Simulation summary

crystal; symmetry; case; method; remark; result; measured
Pt2NiCu9; P-3m1; substitutional Pd on the Pt site, substituted fraction x = 1/6; MACE-MPA-0 (machine-learned potential); -; energy of substitution 0.12 eV; -
L12 Pd3Ag; -; -; SevenNet-0 (machine-learned potential); -; mean atomic volume 16.1 A^3/atom; -
TaSi2; P3212; Cu substituting for Si, 1 in 18; r²SCAN+D3(BJ); -; energy of substitution 0.97 eV; -
NbNi5; F-43m; substitutional Au on the Ni site (16-fold site), 5% Au substitution; GGA-PBEsol; -; density of states within about 0.4 eV of the Fermi energy 0.856 states/eV per atom; -
AlB2-type CrB2; -; substitutional Sn on the Cr site, 25% Sn substitution; r²SCAN; -; "unit cell dimension a 3.021 Å; unit cell dimension c 3.368 Å; average of the 12 shortest interatomic distances from the doping site 2.451 Å; lattice volume change on a per-atom basis 13.28 %"; -
Fr2TlAlF6(110); Fm-3m; film thickness 12.9 Å; r²SCAN+D3(BJ); -; calculated E_gap 5.28 eV; -
La6Zn17GaIn6; C2; -; SOGGA; -; density of states within about 0.4 eV of the Fermi energy 0.446 states/eV per atom; -
Rh2B; Pnnm; -; PET-MAD-S 1.6 (machine-learned potential); doubtful: it relaxed to a cell whose proportions differ from the given one's by over 8%; E_form -0.32 eV atom⁻¹; -
FeTi2O5; Cmcm; F substituting for O (next to 1 Fe and 3 Ti), 1 in 30; r²SCAN; -; "total magnetization of the cell 25 Bohr magnetons; largest atomic spin magnetic moment 3.542 Bohr magnetons"; -
alpha-Cs3Sb2Cl9; P-3m1; -; WC; -; "calculated largest gap near EF 2.245 eV; calculated HOMO-LUMO gap 2.245 eV"; optical gap 2.86 eV (295 K, UV-vis absorption)
BeZnI4; C2; S substituting for I, 1 in 24; HISS; -; "calculated largest gap near EF 2.379 eV; calculated HOMO-LUMO gap 2.122 eV; total magnetization of the cell 1 Bohr magnetons; largest atomic spin magnetic moment 0.486 Bohr magnetons"; -
Zr4InGeN2; P-6m2; -; WC; doubtful: it includes the strain energy of another functional's geometry; E_form -1.38 eV atom⁻¹; -
CrRh; Cmmm; -; r²SCAN; -; E_form 0.08 eV atom⁻¹; -
BaMnP(100); P4/nmm; film thickness 3.8 Å; HSE; doubtful; workfunction 3.16 eV; -
KGeVCl6(11-20); P312; film thickness 6.5 Å; HSE; doubtful: the result may have an error that comes from the set-up or the analysis; largest atomic spin magnetic moment 1.783 Bohr magnetons; -
chalcopyrite AgAlSe2; I-42d; -; GGA-PBEsol; -; calculated E_gap 1.08 eV; band gap 2.5 eV